SrBiO3 (P21/c): theory against experiment

### Volume
| source | value | notes |
|---|---|---|
| PET-OMAD-S (machine-learned potential) | 15.32 Å³/atom | calculated |
| r²SCAN+D3 | 15.32 Å³/atom | calculated |
| MACE-MPA-0 (machine-learned potential) | 16 Å³/atom | calculated |
| r²SCAN+rVV10 | 15.32 Å³/atom | calculated |
| DFT (PBE) | 15.96 Å³/atom | calculated |
| HSEsol | 14.97 Å³/atom | calculated |
| r2SCAN meta-GGA | 15.5 Å³/atom | calculated |
| HSE06 hybrid DFT | 15.36 Å³/atom | calculated |
| r²SCAN-L | 15.63 Å³/atom | calculated |
| DFT (PBEsol) | 15.4 Å³/atom | calculated |
| r²SCANh | 15.34 Å³/atom | calculated |
| PET-OMat-S (machine-learned potential) | 16.04 Å³/atom | calculated |
| measured | 15.38 Å³/atom | diffraction |